Simulation summary

## ordered CdSnAsP0.5Sb0.5 in C2, No. 5
HSE12 results
theoretical energy band gap: 0.57 eV

## In2Al5As5Sb2 in R3m, No. 160
DFT-PBEsol results
ΔHf: -0.26 eV/atom

## Bi2O2Se in I4/mmm, +1.5% uniaxial strain along [001]
AM05 results
theoretical energy band gap: 0.51 eV

## PbCl2 in P21/m, +0.5% biaxial strain in the (100) plane
DSH results
theoretical energy band gap: 5.32 eV
measured: unstrained PbCl2 (orthorhombic, Pnma): band gap = 4.88 eV (298 K)

## W2Mo4RuAg intermetallic in Pmmm, No. 47
DFT (LDA) results
N(E) within ~0.2 eV of EF: 1.091 states/eV per atom

## L10 CoPt in P4/mmm, No. 123
rSCAN results
net spin moment: 1.26 μB per atom
measured: net moment = 1.2 μB/atom

## silver copper silicide (AgCu6Si) in P-6m2, No. 187
DFT-PBEsol results
bulk resistivity at room temperature: 7.5 μΩ cm

## ordered Mg0.5Cd0.5S in P-4m2, No. 115
DFT-PBEsol results
theoretical smallest valence-to-conduction band gap at the same k-point: 2.026 eV